zincblende MgS was studied in DFT-PBEsol, where its shear modulus (VRH average) equals 18.25 GPa, its VRH Young's modulus equals 49.59 GPa, its C$_{11}$ equals 71.29 GPa, its C$_{12}$ equals 52.03 GPa and its C$_{44}$ equals 27.96 GPa.

Within DFT-PBE, Ti$_{3}$MoS$_{8}$ (P$\bar{6}$m2) (under uniaxial strain of +2.4% in the [11$\bar{2}$0] direction, other dimensions fixed) (remark: doubtful) is found to have a near-Fermi-level density of states (DOS, window half-width ≈ 0.4 eV) of 0.278 states/eV per atom.

Within PBE+D3(BJ), gamma-AgI is found to have a theoretical density of 5.687 g/cm³, a mean nearest-neighbour distance of 2.813 Å, an a-axis lattice constant of 6.497 Å and a minimum distance from Ag to any other atom of 2.813 Å. In the lab, it shows a density of 5.67 g/cm³ (sphalerite) and a = 6.499 Å (γ, zinc blende, 298 K).

Within DFT-PBE, Heusler LuCu2In (Fm-3m) (at 10 GPa) is found to have an atomic volume of 16.2 Å3/atom. When LuCu2In (Fm-3m) at ambient pressure is measured, the volume is 17.24 Å³/atom (diffraction).